Q: What does r²SCAN+rVV10 give for monoclinic Sn$_2$SiS$_4$ (No. 15)?
A: The electron effective mass m* is 0.57 m0.

Q: What does r²SCAN give for hexagonal Mg$_2$TiB$_6$ (No. 191)?
A: The calculated density is 3.23 g cm⁻³, the ΔE vs. competing phases is 18 meV/atom, the crystal binding energy relative to isolated atoms is 5.50 eV/atom and the DOS(E$_F$) is 0.21 per eV per atom.

Q: What does r²SCAN+rVV10 give for tetragonal ordered CsCdI$_{0.5}$Br$_{2.5}$ (No. 97)?
A: The cell volume per atom is 34.3 Å³/atom.

Task: estimate the r²SCAN, of the electrons alone, at long wavelengths result for monoclinic titanium azide trichloride (No. 8).
Answer: optical anisotropy Δn 0.259 and index of refraction 1.994

Task: estimate the r²SCAN+rVV10 result for tetragonal CsAu$_3$Cd$_4$ (No. 123).
Answer: formation energy per atom -0.18 eV/atom

Q: What does HSE give for monoclinic bismuth niobate (No. 5)?
A: The theoretical lowest direct bandgap is 4.44 eV.
Experimentally, BiNbO4 (P-1) has an optical gap of 3.36 eV (at an unstated temperature, by diffuse reflectance, on a polycrystal).

Q: What does r²SCAN+rVV10 give for rhombohedral K$_2$Zn(SeO$_3$)$_2$ (No. 166)?
A: The calculated density is 4.12 g cm⁻³, the ΔE vs. competing phases is -24 meV/atom and the crystal binding energy relative to isolated atoms is 3.86 eV/atom.

Q: What does r²SCAN give for orthorhombic PtSbS (No. 29)?
A: The formation energy per atom is -0.45 eV/atom.

Task: estimate the r²SCAN result for orthorhombic Li$_3$ScC$_4$ (No. 71).
Answer: magnetization M 0.00 μB per atom

Task: estimate the r²SCAN result for cubic ruthenium dioxide (No. 205).
Answer: formation energy per atom -1.12 eV/atom
Experiment gives RuO2 (P42/mnm) a formation enthalpy of -72.8 kcal/mol (298 K).

Q: What does r²SCAN give for rhombohedral AgRhS$_2$ (No. 166)?
A: The formation energy per atom is -0.47 eV/atom.

Q: What does r²SCAN, of the electrons alone, at long wavelengths give for CsInSnTe4 (I-4)?
A: The index of refraction is 2.423 and the optical anisotropy Δn is 0.416.